Formula  Space group  Functional  E_form [eV/atom]  experimental value
Rb3FeSe4  C2  r2SCAN+rVV10  -0.96  -
NbBr5  P-1  r2SCAN+rVV10  -1.01  NbBr5 (phase not stated): formation enthalpy -556.84 kJ/mol, or -0.96188 eV/atom (298 K)
ScZrPt4Si2  Amm2  r2SCAN  -1.18  -
Na4NiSeO6  C2  r2SCAN+U  -1.49  -
CaPd3In5  Cmcm  r2SCAN  -0.46  -
Cd[B(OH)4]2·2H2O  P2/c  r2SCAN+rVV10  -1.42  -
Nb4RuIr3  Pmmm  r2SCAN  -0.48  -
BaPd4Sn4  I4/m  r2SCAN  -0.59  -
Ag3IrCl8  C222  r2SCAN+rVV10  -0.67  -
Hf8AgZn3  P4/mmm  r2SCAN  -0.18  -
V2SiO7  P63/m  r2SCAN  -2.59  -
CeCBr  C2/m  r2SCAN+rVV10  -1.25  -
FrLiCO3  P21/c  r2SCAN  -1.94  -
Cu5Au6  Immm  r2SCAN  -0.02  -
Ca2YAu  P4mm  r2SCAN  -0.43  -
Ca8Al2Ge  Immm  r2SCAN  -0.24  -
La8NiRh2C  P2/m  r2SCAN  -0.34  -
Li2RaGeS4  I-42m  r2SCAN  -1.42  -
LiAc2WO6  P2_1/c  r2SCAN+U  -3.09  -
Zr3PtGa3  C2/m  r2SCAN  -0.83  -
Ba4Te3Se  Cmmm  r2SCAN+rVV10  -2.17  -
Ba4MgAu3  Pmm2  r2SCAN  -0.58  -
C28H28Cl6Fe2N4O2S2  P-1  r2SCAN+rVV10  -0.12  -
ZrTi6Pb4  R-3m  r2SCAN  -0.21  -
GeF3  P4_2/mcm  r2SCAN  -2.38  -
Cs2Pa3NpO12  R-3m  r2SCAN  -3.27  -
K2AsTe2  Pnma  r2SCAN+rVV10  -0.82  -
Y2HfPt9  P4/mmm  r2SCAN  -1.10  -
CuZn2IrO6  P2_1/c  r2SCAN+U  -1.12  -
TlFePuO6  P-31c  r2SCAN  -1.76  -
B2 ScIr  Pm-3m  r2SCAN  -1.12  formation enthalpy -179.4 kJ/mol (powder, direct synthesis calorimetry)
Cs2ZrBr2F4  I4/mmm  r2SCAN+rVV10  -3.09  -